Calculated properties

When Ti₂AlC MAX phase (space group P6₃/mmc, #194) is calculated with revPBE, the magnetization M is 0.0 μ_B/atom. When C15 NbCr₂ (space group Fd3̄m, #227) is calculated with AM05, the magnetization M is 0.0 μ_B/atom. We ran B3LYP on Nd3Ni13B2 (space group P6/mmm) (remark: 4f moments left out) and found that its magnetization M is 0.1 μ_B/atom. As measured, Nd3Ni13B2 (phase not stated) has a saturation moment per atom of 0.381 μB (4.2 K, at 9 T). We ran HSE06+D3 on HoRh (space group Pm-3m) (remark: 4f moments left out) and found that its magnetization M is 0.0 μ_B/atom. We ran r2SCAN+rVV10 on L12 YPd₃ (space group Pm3̄m, #221) and found that its magnetization M is 0.0 μ_B/atom. When CoP (space group Pnma) is calculated with r2SCAN+D3, the magnetization M is 0.1 μ_B/atom. When EuIrGe3 (space group I4mm) is calculated with revPBE (remark: in its own antiferromagnetic order), the magnetization M is 0.0 μ_B/atom. In the lab, EuIrGe3 (I4mm) shows a saturation moment per atom of 1.4 μB (single crystal, in a saturating field, high-field magnetization). When trogtalite (CoSe₂) is calculated with vdW-DF-cx, the magnetization M is 0.0 μ_B/atom. We ran revPBE on hcp Ho (space group P6₃/mmc, #194) (remark: 4f moments left out) and found that its magnetization M is 0.0 μ_B/atom. Experimentally, it has a saturation moment per atom of 10.3 μB (observed saturation moment). When LiYbW2O8 (space group P2/c) is calculated with r2SCAN+D3, the magnetization M is 0.1 μ_B/atom. We ran optB88-vdW on alpha-Co (space group P6₃/mmc, #194) and found that its magnetization M is 1.6 μ_B/atom. As measured, it has a saturation moment per atom of 1.72 μB (bulk). When tetragonal Mn₂Sb (space group P4/nmm, #129) is calculated with revPBE+D3, the magnetization M is 0.4 μ_B/atom. Experiment gives it a saturation moment per atom of 0.624 μB (Cu2Sb (C38) type, extrapolated to 0 K, magnetization). We ran AM05 on tetragonal CeB₄ (space group P4/mbm, #127) and found that its magnetization M is 0.0 μ_B/atom. We ran PBE on hexagonal Mn₃Ge (remark: in its own antiferromagnetic order) and found that its magnetization M is 0.0 μ_B/atom. When Mn3Ge (D0_22, I4/mmm) is measured, the saturation moment per atom is 0.23 μB (298 K, composition Mn3.4Ge). We ran MS2 on pyrite-type MnTe₂ (remark: in its own antiferromagnetic order) and found that its magnetization M is 0.0 μ_B/atom. We ran BEEF-vdW on hexagonal Sc₂Al (space group P6₃/mmc, #194) and found that its magnetization M is 0.1 μ_B/atom. We ran r2SCANh on monoclinic Tl₂CeP₂S₇ (space group P2₁/c, #14) and found that its magnetization M is 0.1 μ_B/atom. When hübnerite (MnWO₄) is calculated with PBE+U (remark: in its own antiferromagnetic order), the magnetization M is 0.0 μ_B/atom. When Ti3SiC2 (space group P63/mmc) is calculated with OFR2, the magnetization M is 0.0 μ_B/atom. We ran PBE+D3 on spinel CuRh₂S₄ and found that its magnetization M is 0.0 μ_B/atom. We ran r2SCAN on cubic LaFe₄Sb₁₂ (space group Im3̄, #204) (remark: in its own antiferromagnetic order) and found that its magnetization M is 0.0 μ_B/atom. We ran PBE0 on calcite-type FeBO₃ (space group R3̄c, #167) (remark: in its own antiferromagnetic order) and found that its magnetization M is 0.0 μ_B/atom. When tetragonal Mo₅Si₃ is calculated with optB86b-vdW, the magnetization M is 0.0 μ_B/atom. We ran HSEsol on beta-FeB and found that its magnetization M is 1.4 μ_B/atom. Experimentally, FeB (Pnma) has a saturation moment per atom of 0.56 μB (FeB type, bulk magnetic measurements).